HSE06 hybrid DFT predicts that rhombohedral SrFe3(CO3)4 (R3) has a magnitude of the largest Fe magnetic moment within atomic spheres of 3.47 Bohr magnetons. HSE06 hybrid DFT predicts that tetragonal chromium rhodium tin oxide (CrRhSnO6) (P4_2nm) has a magnitude of the largest Cr magnetic moment within atomic spheres of 1.85 Bohr magnetons, a magnitude of the largest Rh magnetic moment within atomic spheres of 0.55 Bohr magnetons and a magnitude of the largest O magnetic moment within atomic spheres of 0.12 Bohr magnetons. HSE06 hybrid DFT gives orthorhombic barium manganese tantalum oxide (Ba2MnTaO6) (Pnma) a magnitude of the largest Mn magnetic moment within atomic spheres of 3.36 Bohr magnetons. HSE06 hybrid DFT predicts that BaYCoMnO5 (P4mm) has a magnitude of the largest Mn magnetic moment within atomic spheres of 3.48 Bohr magnetons and a magnitude of the largest Co magnetic moment within atomic spheres of 2.41 Bohr magnetons. HSE06 hybrid DFT predicts that monoclinic sodium tungsten fluoride (NaWF5) (C2/c) has a magnitude of the largest W magnetic moment within atomic spheres of 0.89 Bohr magnetons. HSE06 hybrid DFT gives rhombohedral lithium thallium manganese bromide (Li2TlMnBr6) (R-3) a magnitude of the largest Mn magnetic moment within atomic spheres of 4.50 Bohr magnetons. HSE06 hybrid DFT gives monoclinic LiCo(SO4)(OH) (P2_1/c) a magnitude of the largest Co magnetic moment within atomic spheres of 2.62 Bohr magnetons. HSE06 hybrid DFT predicts that HgPaF6 (Fm-3m) has a magnitude of the largest Hg magnetic moment within atomic spheres of 0.36 Bohr magnetons. HSE06 hybrid DFT gives BaPa4O10 (R-3m) a magnitude of the largest Pa magnetic moment within atomic spheres of 0.77 Bohr magnetons. HSE06 hybrid DFT gives Ca3Mn2O8 (R-3m) a magnitude of the largest Mn magnetic moment within atomic spheres of 1.53 Bohr magnetons. HSE06 hybrid DFT gives orthorhombic copper gallium fluoride (Cu2GaF6) (Pnnm) a magnitude of the largest Cu magnetic moment within atomic spheres of 0.44 Bohr magnetons. HSE06 hybrid DFT gives rhombohedral BaCo(AsO4)2 (R-3) a magnitude of the largest Co magnetic moment within atomic spheres of 0.98 Bohr magnetons. HSE06 hybrid DFT predicts that rhombohedral Nb3P6TeO24 (R3) has a magnitude of the largest Nb magnetic moment within atomic spheres of 0.49 Bohr magnetons. HSE06 hybrid DFT gives monoclinic CsV3O(PO4)(P2O7)2 (Cm) a magnitude of the largest V magnetic moment within atomic spheres of 0.81 Bohr magnetons. HSE06 hybrid DFT predicts that Y3CrO6 (R-3) has a magnitude of the largest Cr magnetic moment within atomic spheres of 2.54 Bohr magnetons. HSE06 hybrid DFT gives FePaV2O6 (P1) a magnitude of the largest Fe magnetic moment within atomic spheres of 3.42 Bohr magnetons and a magnitude of the largest V magnetic moment within atomic spheres of 2.06 Bohr magnetons. HSE06 hybrid DFT gives triclinic bismuth manganese iron oxide (Bi2MnFeO6) (P1) a magnitude of the largest Fe magnetic moment within atomic spheres of 3.94 Bohr magnetons, a magnitude of the largest Mn magnetic moment within atomic spheres of 3.30 Bohr magnetons and a magnitude of the largest O magnetic moment within atomic spheres of 0.11 Bohr magnetons. HSE06 hybrid DFT gives cubic thallium mercury uranium bromide (TlHg2UBr6) (Fm-3m) a magnitude of the largest U magnetic moment within atomic spheres of 1.18 Bohr magnetons. HSE06 hybrid DFT predicts that monoclinic bismuth iron hafnium oxide (Bi2FeHfO6) (P2_1/c) has a magnitude of the largest Fe magnetic moment within atomic spheres of 3.47 Bohr magnetons. HSE06 hybrid DFT gives Ca2PdNbO6 (P21/m) a magnitude of the largest Pd magnetic moment within atomic spheres of 0.58 Bohr magnetons and a magnitude of the largest O magnetic moment within atomic spheres of 0.10 Bohr magnetons. HSE06 hybrid DFT gives monoclinic TlCuAsO4 (C2/c) a magnitude of the largest Cu magnetic moment within atomic spheres of 0.74 Bohr magnetons. HSE06 hybrid DFT gives Sc2S (Pnma) a magnitude of the largest Sc magnetic moment within atomic spheres of 0.23 Bohr magnetons. HSE06 hybrid DFT predicts that monoclinic barium cobalt oxide (Ba2CoO4) (P2_1/c) has a magnitude of the largest Co magnetic moment within atomic spheres of 3.04 Bohr magnetons and a magnitude of the largest O magnetic moment within atomic spheres of 0.41 Bohr magnetons. As measured, it has an ordered moment of 2.69 μB (for Co, at 5 K, by neutron diffraction, on a single crystal). HSE06 hybrid DFT predicts that trigonal copper gallium ruthenium oxide (Cu2GaRuO4) (P-3m1) has a magnitude of the largest Ru magnetic moment within atomic spheres of 0.68 Bohr magnetons. HSE06 hybrid DFT gives mozartite CaMnSiO4(OH) a magnitude of the largest Mn magnetic moment within atomic spheres of 3.29 Bohr magnetons. HSE06 hybrid DFT predicts that rhombohedral CrTi3V2(PO4)6 (R3) has a magnitude of the largest Cr magnetic moment within atomic spheres of 2.42 Bohr magnetons, a magnitude of the largest V magnetic moment within atomic spheres of 2.32 Bohr magnetons and a magnitude of the largest Ti magnetic moment within atomic spheres of 0.68 Bohr magnetons. HSE06 hybrid DFT gives tetragonal potassium protactinium fluoride (K2PaF6) (P4_2/mnm) a magnitude of the largest Pa magnetic moment within atomic spheres of 0.79 Bohr magnetons. HSE06 hybrid DFT gives cubic cesium thallium manganese chloride (Cs2TlMnCl6) (Fm-3m) a magnitude of the largest Mn magnetic moment within atomic spheres of 4.30 Bohr magnetons and a magnitude of the largest Tl magnetic moment within atomic spheres of 0.13 Bohr magnetons. HSE06 hybrid DFT predicts that triclinic lanthanum cobalt ruthenium oxide (La4Co3RuO12) (P-1) has a magnitude of the largest Co magnetic moment within atomic spheres of 2.63 Bohr magnetons, a magnitude of the largest Ru magnetic moment within atomic spheres of 1.67 Bohr magnetons and a magnitude of the largest O magnetic moment within atomic spheres of 0.15 Bohr magnetons. HSE06 hybrid DFT gives trigonal thallium chromium tin bromide (TlCrSnBr6) (P312) a magnitude of the largest Cr magnetic moment within atomic spheres of 2.92 Bohr magnetons. HSE06 hybrid DFT gives monoclinic KCa(CO3)2 (C2/c) a magnitude of the largest O magnetic moment within atomic spheres of 0.12 Bohr magnetons. HSE06 hybrid DFT predicts that orthorhombic strontium calcium manganese oxide (Sr2Ca6Mn8O23) (Pmm2) has a magnitude of the largest Mn magnetic moment within atomic spheres of 3.02 Bohr magnetons.